Crystal; Space group; System; experiment; Theory; Calculated Eg [eV]
VSnO2; R-3m; -; -; HSE06; 0.00
HgZn5Se6; P3m1; -; -; HSE06; 1.29
Cu2InAlS4; I-42m; -1.5% strain applied along the [001] axis; -; HISS; 2.42
bismuthinite (Bi2S3); Pnma; (100) plane strained biaxially by +1.5%; unstrained Bi2S3 (Pnma): band gap 1.3 eV (direct); LDA; 1.23
alpha-Ta; -; (111) plane strained biaxially by -1.5%; unstrained Ta (Im-3m): band gap 0 eV (a metal, no gap); HSE06; 0.00
PbGe2; Imm2; -; -; r2SCAN+SOC; 0.00
Co2AgAl; P3m1; +2% strain applied along the [1-100] axis; -; HSE06; 0.00
Nb2W2RuC5; P3m1; -; -; WC; 0.00